First-principles data

## hexagonal diamond Si
GGA-PBE results
atomic volume: 20.4 A^3/atom
lab value: Si (Fd-3m): volume = 20.02 Å³/atom (298 K, diffraction)

## CuPb₂TeO₆ (No. 87), (001) biaxial strain, ε = -1%
GGA-PBEsol results
atomic volume: 12.8 A^3/atom

## β-InSe (P63/mmc)
PBE+D3(BJ) results
atomic volume: 29.5 A^3/atom

## Ti3GeS4O (P-6m2)
CHGNet 0.3.0 (machine-learned potential) results
atomic volume: 17.5 A^3/atom